| Compound | Space group | Case | Theory | Theoretical band gap E_g [eV] | experimental value |
|---|---|---|---|---|---|
| ordered Al0.5Ga0.5Sb0.25As0.75 | Cmm2 | - | B3LYP | 1.66 | - |
| 2H-GaAs | - | - | RPBE+D3 | 0.62 | GaAs (phase not stated): band gap 1.42 eV (298 K, direct, intrinsic) |
| 1T-SnSe2 | P-3m1 | sheet, 2 layers | LDA | 0.52 | SnSe2 (P-3m1): band gap 1.0 eV (n-type) |
| SnBiSbS4 | R3m | - | LDA | 0.19 | - |
| Fe2GaO4 | Fd-3m | - | PBEsol | 0.00 | - |
| cubic perovskite YAlO3 | Pm-3m | - | PBE0+D3(BJ) | 5.10 | - |
| α-SnSe | Pnma | sheet, 2 layers | PBE | 0.81 | SnSe (alpha phase, Pnma): band gap 1.4 eV (few layers, film, 6 layers, 4.2 K, scanning tunneling spectroscopy) |
| Hf3S5Te | - | sheet | PBE | 0.20 | - |
| ordered W0.5Mo0.5S1.5Se0.5 | Pm | freestanding sheet, 1-layer slab | HSE06@PBE | 2.32 | - |
| β-InSe | P63/mmc | - | HSE06 | 1.08 | band gap 1.34 eV (as the energy of the lowest free exciton, at 17 K, by optical absorption, on a single crystal) |
| HfSSe | - | freestanding sheet | HSE06 | 1.46 | - |
| Cd3SSe2 | Cmc21 | (110) surface, 8.5 Å thick layer | LAK | 2.15 | - |